DFT results

orthorhombic Cs2Pb2Br3I3 in No. 65 ((010)-plane biaxial strain: -0.75%) was studied in SevenNet-0 (machine-learned potential), where its volume equals 47.4 Å³ per atom. Within DFT (PBEsol), L12 Au3Ni in Pm-3m (at 2 GPa) is found to have a volume of 15.5 Å³ per atom. trigonal ordered Ge0.9375Si0.0625 in No. 156 ((0001)-plane biaxial strain: +2.4%) was studied in DFT (PBE), where its volume equals 24.7 Å³ per atom. Within PET-MAD-S 1.6 (machine-learned potential), hexagonal Li2PbSi in No. 194 (at 2 GPa) is found to have a volume of 20.8 Å³ per atom. tetragonal Mn3Fe2Ni5 in No. 123 ((001)-plane biaxial strain: +1.5%) was studied in MEAM (force field), where its volume equals 11.8 Å³ per atom. Within PET-OMAD-S (machine-learned potential), ZrAs in Fm-3m (+1% biaxial strain in the (001) plane) is found to have a volume of 20.1 Å³ per atom. In the lab, unstrained ZrAs (P63/mmc) shows a volume of 20.16 Å³/atom (diffraction). Co2Cu2Al in Imm2 was studied in PET-OMat-S (machine-learned potential), where its volume equals 11.8 Å³ per atom. Within PET-OMat-S (machine-learned potential), Sb4GaVO10 in Cm is found to have a volume of 15.5 Å³ per atom. Within DFT (PBE), simple cubic Sn is found to have a volume of 29.4 Å³ per atom. Experimentally, Sn (I41/amd) has a volume of 27.05 Å³/atom (diffraction). tetragonal Ta5Si3 ((110)-plane biaxial strain: -1%) was studied in DFT (PBE), where its volume equals 15.8 Å³ per atom. Experimentally, unstrained Ta5Si3 (I4/mcm) has a volume of 15.44 Å³/atom (diffraction). Within DFT (PBEsol), orthorhombic CuSnAl in No. 69 is found to have a volume of 17.4 Å³ per atom. hexagonal VNbSe4 in No. 187 was studied in rev-vdW-DF2, where its volume equals 20.5 Å³ per atom. Within PW91, HT-clinoenstatite MgSiO3 ((001)-plane biaxial strain: +3%) is found to have a volume of 11.6 Å³ per atom. When unstrained MgSiO3 (Pbca) is measured, the volume is 10.39 Å³/atom (diffraction). Within EAM (force field), Ni3Au in Imm2 (+1.5% biaxial strain in the (010) plane) is found to have a volume of 12.8 Å³ per atom. Within r2SCAN+D3(BJ)-ATM, orthorhombic Al2O3 in No. 33 ((001)-plane biaxial strain: +1%) is found to have a volume of 9.0 Å³ per atom. In the lab, unstrained Al2O3 (Pna21) shows a volume of 8.97 Å³/atom (diffraction). rhombohedral BiFeO3 was studied in DFT (PBE) (remark: not the ground state), where its volume equals 12.4 Å³ per atom. In the lab, BiFeO3 (R3c) shows a volume of 12.48 Å³/atom (diffraction). tetragonal ordered KBr0.5I0.5 in No. 123 was studied in r2SCAN meta-GGA, where its volume equals 40.6 Å³ per atom. monoclinic CaSn2CdO4 in No. 6 (at 1.5 GPa) was studied in DFT (PBE), where its volume equals 18.8 Å³ per atom. Within PET-OMat-S (machine-learned potential), orthorhombic Ru3Fe2AlO9 in No. 65 (remark: not the ground state) is found to have a volume of 11.5 Å³ per atom. Within MACE-MPA-0 (machine-learned potential), hexagonal WVN2 in No. 194 (uniaxial strain ∥ [11-20]: +2.4%) is found to have a volume of 9.5 Å³ per atom. Within r2SCAN meta-GGA, trigonal Ti2Te3 in No. 163 (uniaxial strain ∥ [0001]: +1.6%) is found to have a volume of 25.5 Å³ per atom. monoclinic MnCl2 in No. 12 was studied in vdW-DF-cx, where its volume equals 21.5 Å³ per atom. tetragonal W3NbC4 in No. 123 was studied in DFT (PBE), where its volume equals 10.6 Å³ per atom. Within r2SCAN meta-GGA, rhombohedral LaAuO2 in No. 166 (at 10 GPa) is found to have a volume of 17.9 Å³ per atom.